Simulation summary

With PBE+D4, we obtain for a neutral Al vacancy (V_Al) in AlInN2 (R3m, #160) (28-atom supercell, referenced to the pure elements) (remark: doubtful: it includes the strain energy of another functional's geometry) a ΔE_f of 8.5 eV.
When bulk Au (Fm-3m) is measured, the band gap is 0 eV (a metal, no gap). With PBE+D3(BJ), we obtain for the (111) surface of gold (Fm-3m, #225) (film 14.5 angstroms in thickness) a calculated electronic band gap of 0.0 eV.